DFT results

AsBePSi (Cc) was studied in hybrid DFT (HSE06), where its calculated band gap E$_g$ equals 1.71 eV.
Within DFT (r2SCAN), the (013) surface of HfPtSi (Pnma) is found to have a surface energy of 2.16 J m-2.
K2LiBO3 (C2) was studied in HSE06 with spin-orbit coupling, where its calculated band gap E$_g$ equals 5.52 eV.
The (0001) surface of GaSiTe3 (P-31m) was studied in r2SCAN+rVV10, where its surface energy equals 0.15 J m-2.
MAX-phase AlCHf$_2$ was studied in the Boltzmann equation for a metal (on r2SCAN's electron-phonon coupling, with PBEsol's spin-orbit correction), where its r2SCAN electron mean free path at room temperature, including any spin-orbit correction equals 11.0 nm, its resistivity due to phonon scattering at room temperature, calculated with the r2SCAN functional and any correction for spin-orbit interaction equals 16.49 micro-ohm cm, its 300 K resistivity of 8-nm-wide square nanowires from r2SCAN, corrected for spin-orbit interaction where applicable equals 22.1 micro-ohm cm, its Drude relaxation time at room temperature (r2SCAN, with any spin-orbit correction) equals 16.7 fs, its ratio of the largest to the smallest principal resistivity equals 4.36 and its lowest principal resistivity ρ$_{min}$ at room temperature (phonon scattering only) equals 12.25 micro-ohm cm.
Sc2BiTe (Pbcm) was studied in DFT (r2SCAN), where its bulk modulus equals 64 GPa.
InS (R3m) was studied in HSE06+D3, where its calculated smallest direct band-gap energy E$_g$,dir equals 1.67 eV, its calculated fundamental gap including spin–orbit effects equals 1.67 eV, its mass per unit volume equals 4.81 g cm⁻³ and its formation energy ΔE$_{cp}$ relative to the most competing phases equals 28 meV/atom. In experiments on InS (orthorhombic, Pnnm), the smallest direct gap is 2.58 eV (single crystal, 10 K, optical absorption) and the density is 5.2 g/cm³ (298 K). In experiments on InS (β, orthorhombic, Pnnm), the band gap is 2.07 eV (indirect).
the Al$_3$CHf$_5$ (11-20) surface (P6$_3$/mcm) was studied in DFT (r2SCAN), where its vacuum work function equals 4.51 eV.
GeIn$_2$N$_4$Zn (Pmn2$_1$) (temperature: 300) was studied in Boltzmann equation in r2SCAN, where its r2SCAN BTE lattice thermal conductivity at room temperature, averaged over x, y and z equals 33.24 W/(m·K), its r2SCAN BTE phonon thermal conductivity κ$_{ph}$ in the direction of poorest heat conduction at room temperature equals 31.33 W/(m·K), its lattice thermal conductivity anisotropy ratio κ$_{max}$/κ$_{min}$ at room temperature (BTE, r2SCAN) equals 1.16, its mean relative phonon linewidth at room temperature (BTE, r2SCAN) equals 0.70 % and its relative coherence contribution to the lattice thermal conductivity at room temperature (BTE, r2SCAN) equals 0.41 %.
Within DFT (r2SCAN), ScNiIn (Pmma) is found to have a formation energy from the elements of -0.53 eV per atom.
Co$_2$CuO$_8$P$_2$ (P-1) was studied in Boltzmann equation in the hybrid HSE06 (remark: without scattering by spins), where its ratio of κ$_L$ along the most conductive direction to that along the least conductive at room temperature (Boltzmann transport, HSE06) equals 1.62, its lattice thermal conductivity along the least conductive direction at room temperature (BTE, HSE06) equals 6.61 W/(m·K) and its κ$_l$,avg (HSE06, T = 300 K) equals 8.92 W/(m·K).
Within DFT (r2SCAN), the ordered Mg$_{0.75}$Cd$_{0.25}$Rh (11-26) surface (R-3m) is found to have a surface energy of 1.76 J m-2.
the PbTe$_4$Y$_2$ (001) surface (P2/m) was studied in DFT (r2SCAN) (remark: may be polar), where its surface energy equals 0.58 J m-2.
Within DFT (r2SCAN), the GaO$_6$SbTh (11-22) surface (P312) is found to have a surface energy of 1.28 J m-2.
Mg2NiNb2O8 (C2/c) was studied in r2SCAN+U, where its bulk modulus equals 157 GPa.
InNaP$_2$Se$_6$ (P-31c) (wavelength: 213, thickness: 1000, diameter: 30, bias: 2, gap: HSE06, bands: semilocal) was studied in a photodiode's simulation (drift-diffusion, with HSE06's gap and AMSET on r2SCAN's bands), where its photodetector bandwidth equals 9.06 GHz, its quantum efficiency under 213 nm illumination equals 100 %, its efficiency-bandwidth product equals 9.06 GHz and its saturation photocurrent density equals 612.7 A/cm².
The (100) surface plane of lead-tin yellow type I (Pb$_2$SnO$_4$) (P4$_2$/mbc) was studied in r2SCAN+rVV10, where its surface energy equals 0.56 J m-2.
Within DFT (r2SCAN), BaMg2O3 (C2/m) is found to have a formation energy from the elements of -2.75 eV per atom.
The (20-1) surface plane of thortveitite (scandium pyrosilicate) (C2/m) was studied in DFT (r2SCAN), where its surface energy equals 1.12 J m-2.
Within DFT (r2SCAN), the (001) surface of Hf2NbSn (Cmcm) is found to have a vacuum work function of 4.29 eV.
Within r2SCAN+rVV10, the (001) surface of NbI2Br2 (Immm) is found to have a surface energy of 0.16 J m-2.
Within DFT (r2SCAN), the (130) surface of YFe5B2 (Immm) is found to have a vacuum work function of 3.92 eV.
the In$_2$SSn (110) surface (I-42d) was studied in r2SCAN+rVV10, where its surface energy equals 0.50 J m-2.
Within DFT (r2SCAN), the As$_4$SY$_5$ (010) surface (Immm) is found to have a surface energy of 0.73 J m-2.